DFT results

r²SCAN's bands fitted to HSE06's (with spin-orbit coupling) gives tetragonal MgHfN2 in I41/amd an E_g used (HSE06+SOC) of 1.72 eV.

the bands' velocities (r²SCAN, with PBEsol's spin-orbit correction) predicts that hP12-WB2 in P63/mmc has a Drude plasma frequency from r2SCAN, SOC-corrected where applicable of 5.53 eV.

r²SCAN predicts that tetragonal ThRu2Si2 in I4/mmm has a net spin moment of 0.00 μ_B/atom.

Boltzmann equation in the hybrid HSE06, with In's mass set to 65.4 predicts that tetragonal Ag2InGaS4 in I-4 (temperature: 300, mass of: In, mass: 65.4) has a relative coherence contribution to the lattice thermal conductivity at 300 K (BTE, HSE06, mass of one element modified) of 8.31 %, a four-phonon scattering fraction for heat-carrying phonons at 300 K (BTE, HSE06, one element's mass changed) of 29.0 %, a 50% heat accumulation mean free path Λ_50 at 300 K from the Boltzmann transport equation (HSE06, mass substitution on one element) of 45.0 nm, an a-axis lattice thermal conductivity at 300 K (BTE, HSE06, atomic mass of one element modified) of 1.35 W/m-K, a BTE-calculated LTC along the b axis at 300 K using the HSE06 hybrid functional with one element assigned a different mass of 1.35 W/m-K and a κ_ph parallel to c at 300 K from the Peierls–Boltzmann equation at the HSE06 level, with one element assigned a different mass of 1.27 W/m-K.

GGA-PBEsol gives zincblende HgSe (wavelength: 633, thickness: 10) a solar absorption efficiency of a flat surface of 66 %, a light transmittance τ_v of a layer of thickness 10 nm under daylight illumination of 39 %, a width of the spectral range with hyperbolic behavior of 0.00 eV, a 633 nm reflectivity contrast between light polarizations of 0 points and a CIELAB a* − b* of -7.8.

Boltzmann equation in r²SCAN, with Zn's mass set to 28.1 predicts that tetragonal BeZnSi2P4 in I-4 (temperature: 300, grain: 20, mass of: Zn, mass: 28.1) has a share of κ_lat due to interband phonon tunnelling at 300 K (r2SCAN, Boltzmann equation, mass substitution on one element) of 0.13 %, a four-phonon contribution to the total scattering rate of heat-carrying phonons at 300 K with one element's mass modified (BTE, r2SCAN) of 5.2 %, a κ-weighted median phonon MFP at 300 K with mass substitution on one element (Boltzmann transport, r2SCAN meta-GGA) of 402.2 nm, a lattice thermal conductivity along the a axis at 300 K from the Boltzmann transport equation in r2SCAN with the atomic mass of one element changed of 66.00 W/m-K, a b-direction κ_ph at 300 K from the Peierls–Boltzmann equation at the r²SCAN level, with one element assigned a different atomic mass of 66.00 W/m-K and a lattice thermal conductivity along the c axis at 300 K (BTE, r2SCAN, one element's mass modified) of 67.02 W/m-K.

r²SCAN gives wurtzite MgTe (temperature: 300) a phonon thermal conductivity along the c axis at 300 K from r2SCAN Boltzmann transport calculations of 18.45 W/m-K.

HSE06 gives orthorhombic KTb2CuTe4 in Cmcm (remark: 4f levels left out) a calculated VBM–CBM gap of 1.19 eV.

HSE06 predicts that monoclinic ThTi2O6 in C2/c (remark: without LO-TO splitting) has a maximum zone-center phonon frequency (no LO-TO splitting) of 746 cm^-1. In the lab, ThTi2O6 (brannerite (monoclinic), C2/m) shows a highest zone-centre phonon of 765 cm⁻¹ (ceramic, Raman spectroscopy).

HSE06+D3 predicts that trigonal Al2S3 in P-3m1 has a net spin moment of 0.00 μ_B/atom.

r²SCAN predicts that tetragonal Sc4TaN5 in I4/m has a cell volume per atom of 11.1 Å3/atom.

r²SCAN gives cubic CdIn7 in Fm-3m a bulk modulus B of 42 GPa.

r²SCAN gives tetragonal SrAlGeF in P4/nmm a cell volume per atom of 19.8 Å3/atom.

r²SCAN gives cubic NpPd7 in Fm-3m an E_f of -0.41 eV per atom.

DD-r²SCANH with spin-orbit coupling gives monoclinic Mg2Ge3O8 in C2/m an E_g^dir − E_g (DD-r2SCANH) of 0.27 eV.

r²SCAN+U, with independent particles gives rutile CrO2 an extinction coefficient k of the film at 248 nm of 1.55 and a film n at 248 nm of 2.44.